{"formula": "RbVBr3", "sg": "P6_3/mmc", "xc": "HSE03", "remark": "not the ground state", "cell volume per atom [A^3/atom]": 32, "lab value": "volume 29.85 Å³/atom (diffraction)"}
{"formula": "TaCoGe", "sg": "P63mc", "xc": "SOGGA11", "cell volume per atom [A^3/atom]": 15}